DFT results

[HSE06+D3(BJ)] Cd2SSe (P3m1): theoretical band gap = 1.74 eV
[SevenNet-0 (machine-learned potential)] Mg2HfSnO6 (R3): elastic constant C44 = 82.77 GPa, Poisson's ratio (Hill average) = 0.283, longitudinal speed of sound in a polycrystal = 6.446 km/s, transverse speed of sound in a polycrystal = 3.544 km/s, elastic Debye temperature = 519.0 K
[DFT-LDA] MgSnS₂ (P4mm): formation energy = -0.77 eV/atom
[rSCAN] LaYCF (R3m): density of states at the Fermi level = 0.373 states/eV per atom, mean Fermi velocity = 5.107 10⁵ m/s
[DFT (PBEsol)] CoRu₂ (P3̄m1): density of states within about 0.2 eV of the Fermi level = 1.365 states/eV per atom, mean Fermi velocity = 3.908 10⁵ m/s, spin polarisation near the Fermi level = 1.48 %, largest spin moment on one atom = 0.934 μB, Drude plasma energy (mean over directions) = 7.940 eV, Drude plasma energy (in the basal plane) = 8.413 eV
[rSCAN] Cd4ZnSe5 (I-4m2): volume = 27.5 Å³/atom
[DFT (PBEsol)] ZrO₂ (P4₂/nmc), [110] axis strained uniaxially by -2.25% (remark: without LO-TO splitting): highest zone-center phonon frequency = 657 cm-1; vs measured: unstrained ZrO2 (tetragonal, P42/nmc): highest zone-centre phonon = 648 cm⁻¹ (powder, Raman spectroscopy)
[PBE+D3(BJ)] HfCl₄ (P2/c): mean electron effective mass = 2.74 m_e
[PBE+D3(BJ)] ZrS₂ (P2₁/c): theoretical smallest direct gap = 1.005 eV
[DFT (PBEsol)] MnSiO3 (R3c), at 2.5 GPa: lattice constant a = 4.941 Å, lattice constant c = 12.17 Å, density = 5.075 g/cm³, mean distance to the nearest neighbour = 1.850 Å, mean distance from the Si site to its 6 nearest neighbours = 1.799 Å; vs measured: MnSiO3 (rhodonite, P-1) at ambient pressure: density = 3.7 g/cm³
[DFT (PBEsol)] TiCo (P4/mmm), 9 GPa (remark: doubtful): net magnetic moment = 0.21 μB/atom
[DFT (PBE)] InAl₂P₃ (P3m1): volume = 22.9 Å³/atom
[DFT (PBE)] ordered Sc₀.₂₅Ga₀.₂₅Al₀.₅N (P3m1): volume = 11.9 Å³/atom
[DFT-LDA] Mg2Zn3O5 (Cm), +1.5% uniaxial strain along [100], other dimensions held: mean electron effective mass = 0.25 m_e
[DFT-LDA] ordered Sn₀.₂₅Ge₀.₇₅ (P3m1), shear strain of +4.5% between the [11̄00] and [112̄0] directions (remark: without LO-TO splitting): highest zone-center phonon frequency = 281 cm-1
[DFT-LDA] Pb₂Si₃C₃Sn₂ (R3m) (remark: doubtful: it includes the strain energy of another functional's geometry): formation energy = 0.68 eV/atom